{"compound": "Ga2PAs", "space_group": "P3m1", "method": "HSE", "calculated band gap [eV]": 1.59, "observed": "Ga2PAs (alloy, F-43m): band gap = 2.0 eV (300 K)"}